Computed values

r²SCAN run on HfNi4Li [F-43m] finished: bulk elastic modulus = 168 GPa
SevenNet-l3i5 (machine-learned potential) run on LaCoIn4 [Cmcm, no. 63] finished: bulk elastic modulus = 63 GPa
SG4 run on MgTa2S4 [Imm2, no. 44], 4 GPa finished: bulk elastic modulus = 117 GPa
GGA-PBEsol run on CsAsCl6 [F-43m, no. 216], at the lattice parameters of CsVCl6 finished: bulk elastic modulus = 8 GPa
HSE06 run on ZrB [Pnma, no. 62], at the lattice parameters of TiB finished: bulk elastic modulus = 383 GPa
PET-MAD-S 1.6 (machine-learned potential) run on Mg2Sc2Nb [I4/mmm, no. 139] finished: bulk elastic modulus = 54 GPa
PET-OMAD-S (machine-learned potential) run on Ta2SiC [P63/mmc, no. 194] finished: bulk elastic modulus = 213 GPa
HSE06 run on YCu [Cmcm, no. 63] finished: bulk elastic modulus = 65 GPa; vs measured: YCu (Pm-3m): bulk modulus = 70.1 GPa (single crystal, from measured single-crystal elastic constants)
Stillinger-Weber (force field) run on HgZnSeTe [Pmm2] finished: bulk elastic modulus = 56 GPa
GFN1-xTB (tight binding) run on InAl4P4N [Imm2] finished: bulk elastic modulus = 72 GPa
HSE06 run on CaZn2Ga [R-3m, no. 166] finished: bulk elastic modulus = 45 GPa
PET-OMat-S (machine-learned potential) run on La2PdPtAl2N2 [P21/m, no. 11] finished: bulk elastic modulus = 118 GPa
GGA-PBEsol run on Y2Zn2In [P4/mbm, no. 127] finished: bulk elastic modulus = 71 GPa
r²SCAN run on EuMg5 [P6/mmm, no. 191] finished: bulk elastic modulus = 32 GPa
r²SCAN run on Pd2Ge3 [P63/mmc] finished: bulk elastic modulus = 118 GPa
r²SCAN run on Rb2Ag2HfS4 [C222, no. 21] finished: bulk elastic modulus = 25 GPa